Compound; Symmetry; Method; V(300 K) from r2SCAN with phonon contributions [Å³ per atom]; experiment
B2MgO6Ti; R-3, no. 148; r²SCAN, at 300 K with vibrations; 9.22; -
CrGaScV; F-43m, no. 216; r²SCAN, at 300 K with vibrations; 16.78; -
CuMn13Te24Zn10; C222, no. 21; r²SCAN+rVV10, at 300 K with vibrations; 29.58; -
BiNaSe2; Fd-3m, no. 227; r²SCAN+rVV10, at 300 K with vibrations; 26.82; -
Ir2MnSe4; Fd-3m, no. 227; r²SCAN, at 300 K with vibrations; 21.20; -
AuO2Sc; R-3m, no. 166; r²SCAN, at 300 K with vibrations; 13.92; -
PON; I-43m; r²SCAN, at 300 K with vibrations; 18.45; -
Co16Lu5Zr3; P-4m2, no. 115; r²SCAN, at 300 K with vibrations; 14.55; -
Cs2F6FeNa; Fm-3m, no. 225; r²SCAN, at 300 K with vibrations; 17.06; volume 16.68 Å³/atom (diffraction)
Zn4Ta2O9; P-3c1; r²SCAN, at 300 K with vibrations; 11.06; -
Tl5VO5; P1; r²SCAN+rVV10, at 300 K with vibrations; 20.69; -
tetragonal GeO2; -; r²SCAN, at 300 K with vibrations; 9.40; volume 9.20 Å³/atom (diffraction)
ScSbO4; I41md; r²SCAN, at 300 K with vibrations; 11.94; -
HNOSn; C2/m, no. 12; r²SCAN+rVV10, at 300 K with vibrations; 11.43; -
Ba2In2O4(O2); Amm2; r²SCAN, at 300 K with vibrations; 15.73; -
MnNi2Ge3; Pnma; r²SCAN, at 300 K with vibrations; 14.22; -
L12 Fe3Ga; Pm-3m, no. 221; r²SCAN, at 300 K with vibrations; 12.23; volume 12.45 Å³/atom (diffraction)
columbite-type MgNb2O6; -; r²SCAN, at 300 K with vibrations; 11.47; volume 11.31 Å³/atom (diffraction)
BaLa2O2F4; I4/mmm; r²SCAN, at 300 K with vibrations; 17.46; -
As5CaZr4; R-3m, no. 166; r²SCAN, at 300 K with vibrations; 21.57; -
C6Na; P6/mmm, no. 191; r²SCAN+rVV10, at 300 K with vibrations; 10.49; -
La4Ir6O19; I23; r²SCAN, at 300 K with vibrations; 12.97; -
Sc8O; P-3m1; r²SCAN, at 300 K with vibrations; 22.07; -
Ag4Zn; P213, no. 198; r²SCAN, at 300 K with vibrations; 17.15; -
AgZn3; Pnma, no. 62; r²SCAN, at 300 K with vibrations; 15.21; -
HfO2; Pbcn, no. 60; r²SCAN, at 300 K with vibrations; 12.33; HfO2 (P21/c): volume 11.53 Å³/atom (diffraction)
GeP2Se2Zn3; P-4m2, no. 115; r²SCAN+rVV10, at 300 K with vibrations; 21.19; -
As2MgO6; P-31m, no. 162; r²SCAN, at 300 K with vibrations; 10.09; -
B3O6Tb; Pca21, no. 29; r²SCAN, at 300 K with vibrations; 8.56; B3O6Tb (C2/c): volume 9.72 Å³/atom (293 K, diffraction)
Co2O4Zn; P4122, no. 91; r²SCAN, at 300 K with vibrations; 9.87; -
N2O3Ti3; Cmcm, no. 63; r²SCAN, at 300 K with vibrations; 11.54; -
Cu3Nb; Cmcm, no. 63; r²SCAN, at 300 K with vibrations; 13.22; -